LDA predicts that MgCdHgS3 (P3m1, #156) has a bulk elastic modulus of 66 GPa. rev-vdW-DF2 predicts that MoSTe (R3m, #160) (+1.2% isotropic strain within the (0001) plane) has a cell volume per atom of 22 Å³ per atom. WC predicts that vanadium dioxide(R) has a density of states N(E) averaged over approximately E_F ± 0.2 eV of 0.495 states/eV per atom, a DOS spin polarization near E_F of 85.42 % and a largest local spin magnetic moment μ_spin of 0.802 Bohr magnetons. PET-OMAD-S (machine-learned potential) gives NiAs-type molybdenum mononitride (-3% axial strain in the [1-100] direction) a cell volume per atom of 10 Å³ per atom. In the lab, unstrained MoN (P63mc) shows a volume of 10.01 Å³/atom (diffraction). r2SCAN gives Pb2SnTiO6 (P4/mmm, #123) a reciprocal of the direction-averaged inverse hole effective mass of 0.511 mₑ. PBE predicts that WTi3O8 (Cmmm) has a largest local spin magnetic moment μ_spin of 0.143 Bohr magnetons. PBE gives a 2D form of Bi2Te3 (bismuth telluride) an electron affinity χ of 4.5 eV. LDA gives MnFe2NiB2 (Fmm2, #42) a net spin moment of 1.0 μB per atom. PET-MAD-S 1.6 (machine-learned potential) gives SrGeS3 (R3m) a formation energy of -0.7 eV atom⁻¹. PBE gives LiZn3B (P6/mmm, #191) (at a pressure of 3 GPa) a length of lattice vector a of 5.205 Å, a lattice parameter c of 5.687 Å, a ρ_calc of 5.323 g/cc, an average distance from each atom to its closest neighbor of 2.312 Å, a shortest Li–neighbor distance in the first coordination shell of 2.844 Å and a longest Li–neighbour distance in the first coordination sphere of 3.043 Å. PET-MAD-S 1.6 (machine-learned potential) gives vacancy-ordered double perovskite cesium hexachlorostannate (+1.5% biaxial strain parallel to (001), zero out-of-plane strain) a ΔE vs. the undeformed cell of 1.038 meV per atom and a mean in-plane normal stress in the tension-positive convention of 0.343 GPa. PBEsol gives Ta2S5 (Pmmn, #59) a G_VRH of 10.19 GPa, a modulus of elasticity (Hill average) of 26.29 GPa, a ν_H of 0.290, a longitudinal wave speed c_L in a polycrystal of 2.725 km s⁻¹ and an isotropic aggregate V_S of 1.481 km s⁻¹. PET-OMat-S (machine-learned potential) gives Ir2NiSi6 (P-3m1, #164) a bulk elastic modulus of 165 GPa. r2SCAN predicts that Ti3VO8 (C2/m) (-1.5% uniaxial strain along [010]) has a largest local spin magnetic moment μ_spin of 0.915 Bohr magnetons. GFN1-xTB (tight binding) predicts that AlB3N4 (Imm2, #44) (at a pressure of 3 GPa) (remark: doubtful: it relaxed to a cell whose proportions differ from the given one's by over 8%) has an electron effective mass of 1.33 mₑ. LDA predicts that Fe2Pt3PdNi2 (Pmm2, #25) (-2.4% axial strain in the [001] direction) has a computed band-gap energy of 0.0 eV. LDA predicts that BiSbTe3 (R3m, #160) (strained +6.75% in shear between [11-20] and [1-100]) has a ΔE vs. the undeformed cell of 14.70 meV per atom and a shear stress σ_s of 2.168 GPa. MACE-MPA-0 (machine-learned potential) gives MgCdCuO3 (P3m1, #156) a G_VRH of 18.69 GPa, a modulus of elasticity (Hill average) of 52.78 GPa, a C11 of 138.7 GPa, a C12 of 91.79 GPa, a C13 of 87.13 GPa and a C33 of 104.7 GPa. B3LYP gives CuAuGa2Se4 (I-4, #82) (in the unit cell of CuAgGa2Se4) a computed band-gap energy of 1.1 eV. PET-MAD-S 1.6 (machine-learned potential) gives ordered In0.5Al0.5P (P3m1, #156) (in the unit cell of GaAlP2) a G_VRH of 33.89 GPa, a modulus of elasticity (Hill average) of 93.02 GPa, a C11 of 169.7 GPa, a C12 of 104.2 GPa, a C13 of 82.45 GPa and a C33 of 219.3 GPa. MACE-MPA-0 (machine-learned potential) gives ordered Ta0.375Nb0.625N (P3m1, #156) (-0.8% isotropic strain within the (0001) plane) a ΔE vs. the undeformed cell of 3.473 meV per atom and a mean in-plane normal stress in the tension-positive convention of -6.422 GPa. PBEsol gives ScSbGe2Te2 (P4mm, #99) (+1% biaxial strain parallel to (001), zero out-of-plane strain) a computed band-gap energy of 0.0 eV. r2SCAN gives B2NP (P3m1, #156) a reciprocal of the direction-averaged inverse hole effective mass of 0.316 mₑ. PBEsol gives FeTe (iron telluride) (Cmcm, #63) a length of lattice vector a of 3.824 Å, a cell length b of 6.651 Å, a lattice parameter c of 5.258 Å, a ρ_calc of 9.111 g/cc and an average distance from each atom to its closest neighbor of 2.573 Å. Experiment gives FeTe (tetragonal, P4/nmm) a density of 6.8 g/cm³ (298 K).